Formula & Space group & Case & experiment & Theory & Result \\
\hline
cubic sodium tetraselenoantimonate & - & external pressure of 3 GPa & - & GW (G0W0@PBE) & theoretical minimum direct band gap 1.815 eV \\
polar orthorhombic hafnium(IV) oxide & Pca2₁, no. 29 & shear strain of +3.38% between the [010] and [001] directions & unstrained HfO2 (monoclinic, P21/c): smallest direct gap = 5.61 eV (powder, 300 K, diffuse reflectance) & GGA-PBEsol & theoretical minimum direct band gap 4.545 eV \\
carbonyl sulphide (COS) & R3m, no. 160 & external pressure of 6 GPa & - & r2SCAN+D3(BJ)-ATM & theoretical minimum direct band gap 4.457 eV \\
C14H10N4O4 & P-1 & at 2 GPa & - & HSE06+D3 & theoretical minimum direct band gap 4.160 eV \\
Na₂Ba₂UO₂S₄ & P1̄, no. 2 & uniaxially strained by +3.6% along [001], zero transverse strain & - & HSE06 hybrid DFT & theoretical minimum direct band gap 2.754 eV; reciprocal of the direction-averaged inverse hole effective mass 1.709 m₀ \\
ScSb₃Se₄Te₂ & Cm, no. 8 & - & - & DFT-LDA & theoretical minimum direct band gap 0.436 eV \\
gallium monosulfide (GaS) & Pnnm, no. 58 & - & GaS (P63/mmc): smallest direct gap = 2.83 eV (single crystal, 298 K, peak position, possibly excitonic, reflection peak) & DD-RSH-CAM & theoretical minimum direct band gap 3.240 eV \\
Ba₂Ca₂Zn₂AsPBi₂ & Cm, no. 8 & - & - & HSE06 hybrid DFT & theoretical minimum direct band gap 0.828 eV \\
KSrGeO₃F & P6̄m2, no. 187 & - & - & HSE06@PBE & theoretical minimum direct band gap 4.475 eV \\
indium orthoniobate (InNbO₄) & P2/c, no. 13 & ε_biax = -2% in the (001) plane & - & MGGAC & theoretical minimum direct band gap 4.262 eV \\
Li₄Sr₄Bi₃Sb & I4mm, no. 107 & under uniaxial strain of +1.5% in the [100] direction & - & evGW0@r2SCAN & theoretical minimum direct band gap 1.398 eV \\
Sn₂SiSSe₅ & P3m1, no. 156 & - & - & optB86b-vdW & theoretical minimum direct band gap 0.626 eV \\